Calculated properties

compound  space group  system  theory  remark  result  experiment
In3ScAl2N6  P31m  -  LDA  -  formation energy -1.0 eV/atom  -
ordered Ge0.75Si1.25C  P3m1, No. 156  under 1.5 GPa  GFN1-xTB (tight binding)  -  density of states N(E) averaged over approximately E_F ± 0.4 eV 0.278 states/eV per atom  -
cuprite-type argentous oxide  Pn-3m, No. 224  -  r²SCAN  without LO-TO splitting  ω_max(Γ) 549 1/cm  highest zone-centre phonon = 540 cm⁻¹ (powder, 300 K, far-infrared absorption)
BaY2FeO5  Immm, No. 71  -  PBEsol  -  mass density 6.202 g/cm³; average nearest-neighbor distance ⟨d_NN⟩ 2.202 Å; lattice constant a 3.681 Å; lattice constant b 5.718 Å; c-axis lattice parameter 11.47 Å; ⟨d⟩ from the Fe site to its 2 NNs 1.840 Å  -
Ga2PN  P-4m2, No. 115  under 4 GPa  HSE06+D3(BJ)-ATM  -  theoretical band gap 0.3 eV  -
CaZrNi4Ge4  C2/m, No. 12  -0.5% equibiaxial strain in (100)  PBEsol  -  lattice constant a 10.63 Å; lattice constant b 3.909 Å; c-axis lattice parameter 7.828 Å; mass density 7.204 g/cm³; average nearest-neighbor distance ⟨d_NN⟩ 2.439 Å; smallest first-neighbour distance of germanium 2.285 Å  -
chalcopyrite magnesium silicon nitride  -  -  PBEsol  -  lattice constant a 4.609 Å; c-axis lattice parameter 7.994 Å; mass density 3.146 g/cm³; average nearest-neighbor distance ⟨d_NN⟩ 1.840 Å; smallest first-neighbour distance of magnesium 2.096 Å; maximum first-shell Mg–neighbour separation r_max 2.096 Å  MgSiN2 (Pna21): density = 3.12 g/cm³ (X-ray density, X-ray powder diffraction)
zinc-blende GaN  F-43m  -  PBE+D3  -  ε_s 11  static permittivity = 9.3 (zincblende)
NaLaVO4  I4mm  +5.4% shear strain between [001] and [100]  vdW-DF-C09  -  magnetic moment per atom 0.1 μ_B/atom  -
TiZrO4  R-3m  -  r²SCAN  -  theoretical minimum direct band gap 2.216 eV  TiZrO4 (alloy, Pbcn): band gap = 3.65 eV (diffuse reflectance at room temperature)
ordered Ba0.5Ca0.5MnO3  Fm-3m, No. 225  -  PBEsol  not the ground state  theoretical band gap 0.0 eV  -
Cd2ZnS3  Imm2, No. 44  under 6 GPa  PBE  -  cell volume per atom 22 Å³ per atom  -
PbZnO2  Pmma, No. 51  in the SnZnO2 lattice  r2SCAN+rVV10  -  theoretical minimum direct band gap 0.849 eV  -
SrBiCuO3  Cmcm, No. 63  -  PBEsol  -  theoretical minimum direct band gap 1.350 eV  -
osmium  P63/mmc, No. 194  +2.25% equibiaxial strain in (0001)  LDA  -  density of states N(E) averaged over approximately E_F ± 0.2 eV 0.571 states/eV per atom; ⟨v_F⟩ 7.943 10⁵ m/s; total energy per atom referenced to zero strain 36.20 meV/atom; average in-plane stress (tensile positive) 18.30 GPa  -
SnSb2Se2Te2  -  isolated sheet, +3.2% uniaxial strain along the shortest lattice vector, other dimensions fixed  r²SCAN  doubtful  IP 4.7 eV  -